formula; symmetry; case; method; remark; result; experimental value
Ca2Sr2Rb3CsAs4; Fmm2; pressure: 1 GPa; PBEsol; -; V/N 35.0 Å³ per atom; -
Sn2Ge2SSe3; R3m; uniaxially strained by +1.5% along [11-20], zero transverse strain; MACE-MPA-0 (machine-learned potential); -; "E(ε) − E(0) 1.140 meV atom⁻¹; axial stress under uniaxial loading (tensile positive) 0.957 GPa"; -
Hf3TiSSe7; P3m1; -; LDA (VWN); -; near-Fermi-level density of states (DOS, window half-width ≈ 0.4 eV) 0.213 states/eV per atom; -
beta-selenious anhydride; Pmc21; -0.8% (001) biaxial strain; optB88-vdW; -; V/N 14.3 Å³ per atom; unstrained SeO2 (P42/mbc): volume 14.65 Å³/atom (173 K, diffraction)
Cs3RbAu2As2; Pm; -; MACE-MPA-0 (machine-learned potential); doubtful: it relaxed to a cell whose proportions differ from the given one's by over 8%; heat of formation -0.49 eV atom⁻¹; -
In3Ga2P2Sb3; R3m; -; optB88-vdW; doubtful: it includes the strain energy of another functional's geometry; heat of formation -0.09 eV atom⁻¹; -
ZnBeSe2; Pmn21; -; r²SCAN; -; V/N 19.8 Å³ per atom; -
VAgGe; P4/nmm; at the lattice parameters of MgVGe; PBEsol; -; (ρλ)_c 17.58 10⁻¹⁶ Ω m²; -
RbAuF4; Immm; -; r²SCAN; -; V/N 17.0 Å³ per atom; RbAuF4 (I4/mcm): volume 18.86 Å³/atom (diffraction)
TiTaCN; R3m; -; vdW-DF2; -; "near-Fermi-level density of states (DOS, window half-width ≈ 0.2 eV) 0.353 states/eV per atom; mean Fermi velocity ⟨vF⟩ 6.224 10⁵ m/s; unscreened plasma energy averaged over polarisation directions 6.517 eV; ωp (basal plane) 7.169 eV; c-axis Drude plasma frequency 4.962 eV; ρ × λ (directional average) 8.386 10⁻¹⁶ Ω m²"; -
two-layer pseudowollastonite (monocalcium silicate); C2/c; uniaxial [001] strain of -1.2%; r²SCAN; -; "lattice parameter a 11.84 angstrom; cell length b 6.884 angstrom; lattice parameter c 10.39 angstrom; density 2.932 g/cm^3; mean nearest-neighbor separation 1.740 angstrom; shortest Ca–neighbor distance in the first coordination shell 2.271 angstrom"; unstrained CaSiO3 (α, pseudowollastonite, C2/c): density 2.905 g/cm³
AuMgSrSi2; I-4m2; -; PBEsol; -; "near-Fermi-level density of states (DOS, window half-width ≈ 0.2 eV) 0.238 states/eV per atom; polycrystalline shear modulus in the Voigt-Reuss-Hill approximation 51.46 GPa; Hill Young's modulus EH 125.8 GPa; single-crystal elastic constant C11 134.6 GPa; single-crystal elastic constant C12 36.53 GPa; single-crystal elastic constant C13 47.46 GPa"; -